1. monoclinic In4AlGa3N7P (#6), (001) plane strained biaxially by +4.5%: DFT-PBE mean atomic volume 15.4 Å³/atom
2. Fe3C2 (I4/mmm): MACE-MPA-0 (machine-learned potential) mean atomic volume 9.1 Å³/atom
3. trigonal CdHgSSe (#156), under uniaxial strain of -0.75% in the [11-20] direction: PET-OMat-S (machine-learned potential) mean atomic volume 28.4 Å³/atom
4. orthorhombic magnesium zinc oxide (MgZn2O3) (#44), (001) plane strained biaxially by +3%: SevenNet-l3i5 (machine-learned potential) mean atomic volume 12.5 Å³/atom
5. orthorhombic TaWCN (#31): DFT (LDA) mean atomic volume 10.3 Å³/atom
6. hexagonal Y2NF2Br (#187), pressurized to 1.5 GPa: PET-OMAD-S (machine-learned potential) mean atomic volume 17.0 Å³/atom
7. CdHg2Zn3O6 (Cm), -3% biaxial strain in the (100) plane: DFT (LDA) mean atomic volume 13.3 Å³/atom
8. rhombohedral InB3N2As2 (#160), pressurized to 8 GPa: DFT (r2SCAN) mean atomic volume 11.8 Å³/atom
9. 2H-WSe2 (#194), under uniaxial strain of +2% in the [11-20] direction: PBE+D3(BJ) mean atomic volume 20.1 Å³/atom [experiment: unstrained WSe2 (P63/mmc): volume = 20.15 Å³/atom (diffraction)]
10. orthorhombic hafnium niobium nitride (HfNb3N4) (#25), (010) plane strained biaxially by +1.5%: PET-MAD-S 1.6 (machine-learned potential) mean atomic volume 11.2 Å³/atom
11. rhombohedral titanium vanadium silicide (TiVSi) (#160), pressurized to 12 GPa: PET-OMat-S (machine-learned potential) mean atomic volume 14.5 Å³/atom
12. rhombohedral yttrium gallium nitride (Y2Ga3N5) (#166): DFT-PBEsol mean atomic volume 11.3 Å³/atom